First-principles data

Crystal, Space group, System, Theory, Remark, Result, observed
trigonal Cd3S2Se, P3m1, "neutral cadmium vacancy defect (Vac_{Cd}) (next to 3 S and 1 Se), calculated in a cell of 24 atoms", PBEsol, -, mean outward shift of the defect site's first shell of neighbours -0.128 Å; largest shift of a host atom 0.275 Å, -
hexagonal NaSrAs, P-62m, "arsenic-site selenium (Se_{As}) (next to 6 Na and 3 Sr), 1-in-9 replacement", PBEsol, -, substitution energy -0.35 eV, -
ZnSnO3, C2/m, -, MACE-MPA-0 (machine-learned potential), -, volume 12.8 Å³/atom, -
hcp Hf, P63/mmc, "(11-20) surface, 9.6 Å film", PBE, -, mean distance to the nearest neighbour 3.035 Å; distance between the film's outermost nuclei 7.739 Å; shortest distance between two atoms 3.019 Å, -
Zn3S2Se, R3m, -, Stillinger-Weber (force field), -, volume 20.9 Å³/atom, -
(100)-oriented monoclinic MgZn5O6 surface, C2, 9.7-Å-thick slab, PBEsol, -, surface energy 1.06 J/m2, -
(010)-oriented monoclinic Sb2STe2 surface, C2/m, 8.3-Å-thick slab, HSE06, "doubtful: the cells may differ in a second way, such as a distortion that only some of them made, so their differences needn't come from the stated change", electron affinity 3.83 eV, -
As4S3Se3, -, "neutral selenium vacancy defect (Vac_{Se}) (site 3 of 3) in a sheet, calculated in a cell of 30 atoms", PBE, doubtful, electron affinity 4.22 eV, -
orthorhombic IrPtSi2, Pmc21, -, PBEsol, -, volume 14.5 Å³/atom, -
Sr2TiSnO6, I4/m, -, WC, -, calculated band gap 2.71 eV, -
(010)-oriented orthorhombic calcium hydride surface, -, 5.3-Å-thick slab, r²SCAN, -, distance between the film's outermost nuclei 4.412 Å; shortest distance between two atoms 2.119 Å, -
cubic MnCr2O4 (manganese chromite), F-43m, "neutral oxygen vacancy defect (Vac_{O}) (site 1 of 2), calculated in a cell of 28 atoms", AM05, -, net spin moment of the cell 24 μB; largest spin moment on one atom 4.466 μB, -
HfWC, -, "thin (11-20)-oriented layer, ca. 8 Å thick, outermost hafnium exchanged for tantalum", PBEsol, -, density of states within about 0.2 eV of the Fermi level 0.596 states/eV per atom, -
monoclinic HfTiSi4, P21/m, -, WC, -, density of states within about 0.4 eV of the Fermi level 0.263 states/eV per atom, -
HfMgB4, Immm, -, PET-MAD-S 1.6 (machine-learned potential), -, volume 9.7 Å³/atom, -
Ga2S2Te, I41md, "neutral Ga interstitial, 30-atom cell", PBE, -, calculated widest gap near the Fermi level 0.922 eV; calculated gap between filled and empty levels 0.000 eV, -
monoclinic Cd5STe4, Cm, "cadmium-site indium (In_{Cd}) (site 4 of 5), 1-in-15 replacement", PET-OMat-S (machine-learned potential), -, substitution energy 0.47 eV, -
tetragonal Li2CuAgS2, P-4m2, -, PBEsol, -, density 4.435 g/cm³; mean distance to the nearest neighbour 2.450 Å; mean distance from Cu to its 10 nearest neighbours 2.673 Å; mean distance from Ag to its 10 nearest neighbours 2.740 Å, -
tetragonal TiMoC, I-4m2, -, LDA, doubtful: it includes the strain energy of another functional's geometry, formation energy -0.41 eV/atom, -
NiCu, C2/m, "(100) surface, 12.1 Å film", revPBE, -, work function 4.84 eV, -
monoclinic KAg3Se2, C2/m, -, PET-OMAD-S (machine-learned potential), -, volume 23.1 Å³/atom, volume 23.98 Å³/atom (diffraction)
rhombohedral YGa3O6, R3, -, SevenNet-0 (machine-learned potential), -, elastic Debye temperature 479.0 K, -
KRb3Se2Br6Cl6, R3m, -, r2SCAN+rVV10, doubtful: it includes the strain energy of another functional's geometry, energy of mixing from K2SeBr3Cl3 and Rb2SeBr3Cl3 in the R-3m structure 0.389 meV/atom, -
hexagonal TiMoS4, P-6m2, "neutral sulfur vacancy defect (Vac_{S}) (next to 3 Mo), calculated in a cell of 24 atoms", r2SCAN+D3(BJ), -, mean outward shift of the defect site's first shell of neighbours -0.013 Å; largest shift of a host atom 0.065 Å, -
ZrTi3O8, Pm, "neutral Ti vacancy (site 2 of 3), 24-atom cell", r²SCAN, -, mean outward shift of the defect site's first shell of neighbours -0.142 Å; largest shift of a host atom 1.479 Å, -
hexagonal TaMoS2Se2, P-6m2, "tantalum-site bismuth (Bi_{Ta}), 1-in-4 replacement", PBE+D3(BJ), -, density of states within about 0.4 eV of the Fermi level 0.235 states/eV per atom, -
Ga2TeS, -, 2D sheet, PBE, doubtful, electron affinity 4.09 eV, -
rocksalt calcium selenide, -, "calcium-site copper (Cu_{Ca}), 1-in-16 replacement", vdW-DF-cx, -, calculated widest gap near the Fermi level 1.924 eV; calculated gap between filled and empty levels 0.000 eV, undoped CaSe (Fm-3m): band gap 3.85 eV
(001)-oriented monoclinic Pt2Ni3 surface, C2/m, 8.4-Å-thick slab, vdW-DF-cx, -, net magnetic moment 0.60 μB/atom, -
monoclinic Ge8SnSi, Cm, -, PBE, -, calculated band gap 0.00 eV, -
rhombohedral Fe2O3 (ferric oxide), R-3c, "(0001)-oriented surface, 6.6-Å-thick slab", PBEsol, doubtful, largest spin moment on one atom 2.962 μB, -
rhombohedral CrVO3, R3c, "vanadium-site manganese (Mn_{V}), 1-in-8 replacement", PBEsol, -, density of states within about 0.4 eV of the Fermi level 0.402 states/eV per atom; spin polarisation near the Fermi level -91.30 %; net spin moment of the cell 6 μB; largest spin moment on one atom 3.015 μB, -